First-principles data

## VMoN2 (P-3m1, No. 164)
GGA-PBEsol results
computed band gap Eg: 0.0 eV

## M-YTaO4 (C2/c, No. 15)
r²SCAN+rVV10 results
computed band gap Eg: 4.5 eV
experiment: band gap = 5.0 eV (transmittance)

## Ru4GeSi (P-6m2, No. 187)
GGA-PBE results
cell parameter a: 4.255 Å
c: 5.298 Å
density: 10.10 g/cm^3
avg. NN distance rNN: 2.507 Å

## K4PI (R-3m, No. 166)
PET-OMAD-S (machine-learned potential) results
lowest optical phonon frequency at Γ (imaginary shown as negative): 48.33 1/cm

## Mn3Ni3Sn2 (Amm2, No. 38), +2.4% biaxial strain in the (001) plane
vdW-DF-C09 results
electronic density of states near the Fermi level (within about 0.2 eV): 0.906 states/eV per atom
electron spin polarization in an energy window around EF: -13.26 %
highest spin magnetic moment among all atomic sites: 2.263 μ_B

## TlVO2F2 (P21, No. 4)
PBE+U results
cell parameter a: 7.162 Å
lattice parameter b: 3.646 Å
c: 8.136 Å
∠(a, c) of the conventional cell: 105.8 deg

## Fe7CoNi6 (P4/mmm), -1.2% uniaxial strain along [001]
MACE-MPA-0 (machine-learned potential) results
E_strained − E_unstrained: 0.903 meV atom⁻¹
uniaxial stress (+ tensile, − compressive): -2.049 GPa

## Ga3As2Bi (I-4m2, No. 119)
PET-OMAD-S (machine-learned potential) results
B0: 55 GPa